| compound | space group | system | theory | remark | result | lab value |
|---|---|---|---|---|---|---|
| betaII-Li3VO4 | - | +1.5% biaxial strain in (001), no Poisson relaxation | PBE | - | computed band-gap energy 3.90 eV | unstrained Li3VO4 (Pmn21): optical gap = 3.87 eV (single crystal, UV-visible transmission edge) |
| wurtzite AlN | P6_3mc, no. 186 | - | GW (G₀W₀@PBE) | - | computed Eg^dir 5.786 eV | band gap = 6.3 eV (direct) |
| BiTaS2Se2 | P3m1, no. 156 | - | LDA | doubtful: it includes the strain energy of another functional's geometry | formation energy per atom -0.44 eV per atom | - |
| rock-salt TiN | Fm-3m | +0.8% uniaxial strain along [001] | PBE | - | density of states within about 0.2 eV of the Fermi energy 0.427 states/eV per atom; mean carrier speed at the Fermi energy 6.983 10⁵ m/s; strain energy 1.040 meV per atom; uniaxial stress σ (positive in tension) 4.266 GPa | - |
| Cd3SeTe2 | I-4m2, no. 119 | under 4.5 GPa | WC | - | computed band-gap energy 0.69 eV | - |
| Ag2Ga2Se3Te | P3m1, no. 156 | - | PBE+D3(BJ) | - | density ρ 5.477 g/cm^3; mean nearest-neighbour distance 2.503 angstrom; lattice constant a 4.302 angstrom; c-axis lattice parameter 13.62 angstrom; mean bond length between the Ag site and its 4 nearest neighbours 2.593 angstrom | - |
| Co4NiSi10 | R-3m | +4.5% shear strain between [1-100] and [0001] | LDA | - | density of states within about 0.4 eV of the Fermi energy 0.301 states/eV per atom | - |
| MnGeN2 | P3m1 | -2% biaxial strain in the (0001) plane | SevenNet-0 (machine-learned potential) | not the ground state | strain energy 3.717 meV per atom; mean in-plane stress (negative in compression) -2.401 GPa | - |